Simulation summary

According to PBE, Sr2PbRuO6 in P4/mmm, tetragonal (remark: doubtful: it includes the strain energy of another functional's geometry) has a formation energy of -1.69 eV per atom.

At the r²SCAN+D3(BJ) level, Ga2S2Te in I41md (remark: doubtful) shows a hole mass (harmonic mean over directions) of 1.689 m_e.

At the PBEsol level, AlInGa2O6 in P-3m1, trigonal (+1% biaxial strain parallel to (0001), zero out-of-plane strain) shows a mean distance to the nearest neighbour of 1.973 Å, a shortest distance from Ga to its first shell of neighbours of 1.873 Å and a longest distance from Ga to its first shell of neighbours of 2.001 Å.

At the GW (G₀W₀@PBEsol) level, BN (boron nitride) in P-6m2, hexagonal (+0.75% shear, axes [1-100] and [0001]) shows a computed band gap of 5.94 eV. Measurements on unstrained BN (P-6m2) find an optical gap of 6.04 eV (deep-UV cryogenic micro-photoluminescence of the exciton).

According to PBE, DyFe10Si2 in Immm, orthorhombic has a lattice constant a of 4.731 Å, a lattice constant b of 8.292 Å and a lattice constant c of 8.343 Å.

According to PBE, AuScTe2 in R3m, rhombohedral has an elastic constant C13 of 2.41 GPa, an elastic constant C33 of 7.93 GPa, an elastic constant C44 of 1.84 GPa, a Poisson's ratio (Hill average) of 0.321, a longitudinal speed of sound in a polycrystal of 1.678 km/s and a transverse speed of sound in a polycrystal of 0.862 km/s.

At the PBEsol level, MgZn3S4 in P3m1, trigonal (+2% biaxial strain parallel to (0001)) shows a volume of 20.6 Å³ per atom.

At the PBE level, Ba2SrHf3O9 in P4/mmm, tetragonal shows a shear modulus (Hill average) of 97.36 GPa, a Young's modulus (Hill average) of 241.8 GPa, a Poisson's ratio (Hill average) of 0.242, a longitudinal speed of sound in a polycrystal of 6.035 km/s and a transverse speed of sound in a polycrystal of 3.521 km/s.

At the rev-vdW-DF2 level, CaTiCo10 in P6/mmm, hexagonal (remark: doubtful) shows a volume of 12.7 Å³ per atom.

According to r²SCAN, SnCdS2 in P4/mmm has a formation energy of -0.54 eV per atom.

According to PBE, Cs2SbNbO6 in P4/mmm (remark: doubtful) has an elastic constant C44 of 97.85 GPa, a Poisson's ratio (Hill average) of 0.183, a longitudinal speed of sound in a polycrystal of 6.131 km/s, a transverse speed of sound in a polycrystal of 3.818 km/s and an elastic Debye temperature of 508.0 K.

At the PBE+D3(BJ) level, Cs2NaAuCl6 in I4/mmm, tetragonal (+1.2% biaxial strain parallel to (110)) (remark: doubtful) shows a hole mass (harmonic mean over directions) of 2.214 m_e.

At the r²SCAN level, Al4PSbAs2 in I-4, tetragonal (+2.4% biaxial strain parallel to (110)) shows a lattice constant a of 5.784 Å, a lattice constant c of 11.76 Å, a density of 3.467 g/cm³, a mean distance to the nearest neighbour of 2.471 Å, a shortest distance from Sb to its first shell of neighbours of 2.635 Å and a longest distance from Sb to its first shell of neighbours of 2.662 Å.

At the PBEsol level, Li2AuSn in F-43m, cubic shows a formation energy of -0.57 eV per atom.

According to PBE+U, LaBMnO5 in P31, trigonal has a lattice constant a of 7.056 Å and a lattice constant c of 6.949 Å.

According to PBEsol, A-type gadolinia (+2% biaxial strain parallel to (0001), zero out-of-plane strain) has a hole mass (harmonic mean over directions) of 0.991 m_e, a largest spin moment on one atom of 6.781 μB, an energy relative to the unstrained cell of 12.08 meV/atom and a mean in-plane stress, positive in tension of 7.060 GPa.

According to PBE+U, Na2CrSiO5 in Pmmn has a magnetic moment of 0.22 μB per atom.

According to PBE, InMnBr3 in R3m, rhombohedral (remark: not the ground state; doubtful) has a hole mass (harmonic mean over directions) of 0.439 m_e.

At the r²SCAN level, LiAuGa2 in Fm-3m shows a density of states within about 0.2 eV of the Fermi level of 0.245 states/eV per atom, a mean Fermi velocity of 11.24 10⁵ m/s, a shear modulus (Hill average) of 13.50 GPa, a Young's modulus (Hill average) of 38.36 GPa, an elastic constant C11 of 82.88 GPa and an elastic constant C12 of 80.09 GPa.

At the PBE+D3(BJ) level, TaWS4 in Cm, monoclinic (+3.6% uniaxial deformation along [100], cell otherwise fixed) (remark: doubtful: the average over energy may be far from the value at the Fermi level itself, and can even change the other way) shows a density of states within about 0.4 eV of the Fermi level of 0.322 states/eV per atom.

According to r²SCAN+D3(BJ), Mg2GeO4 in P-3m1 (+0.8% uniaxial strain along [11-20]) has a hole mass (harmonic mean over directions) of 7.638 m_e.

According to HSE03, Sc3AlN4 in Pmmm, orthorhombic (+0.75% biaxial strain parallel to (100)) has a computed smallest direct gap of 1.175 eV.

At the PBEsol level, CeOSe in F-43m (on the lattice of CeOS) shows an elastic constant C11 of 205.1 GPa, an elastic constant C12 of 112.9 GPa and an elastic constant C44 of -181.1 GPa.

According to PBE+D3, LuGaAl2O6 in R3, rhombohedral (+1.2% biaxial strain parallel to (10-10)) has an electron effective mass of 0.35 electron masses.

According to HSEsol, Pb2TiSnO6 in P4/mmm has a computed smallest direct gap of 3.406 eV.

According to GW (G₀W₀@PBE), 2H-gallium(III) phosphide has a computed smallest direct gap of 2.025 eV. In the lab, GaP (P63mc) shows a band gap of 2.19 eV (nanostructure, film, 10 K, photoluminescence excitation).

According to PBEsol, D019 trititanium aluminide has a volume of 16.1 Å³ per atom. In experiments on it, the volume is 16.72 Å³/atom (300 K, diffraction).

According to PBE, L12 PtCu3 (remark: doubtful) has a mean Fermi velocity of 5.230 10⁵ m/s.

At the MACE-MPA-0 (machine-learned potential) level, SnSi4C5 in R3m, rhombohedral shows a volume of 11.6 Å³ per atom.

At the PBE level, Co4AgCu3 in I4/mmm (+2.4% uniaxial strain along [001], other dimensions held) shows a density of states within about 0.2 eV of the Fermi level of 0.985 states/eV per atom, a spin polarisation near the Fermi level of -70.53 %, a largest spin moment on one atom of 1.829 μB and an energy relative to the unstrained cell of 2.713 meV/atom.

According to rSCAN, TaTi3Si3Ge in Pm, monoclinic (remark: doubtful: it includes the strain energy of another functional's geometry) has a formation energy of -0.43 eV per atom.

At the PET-OMat-S (machine-learned potential) level, AlIn3P4 in P-43m shows a volume of 24.9 Å³ per atom.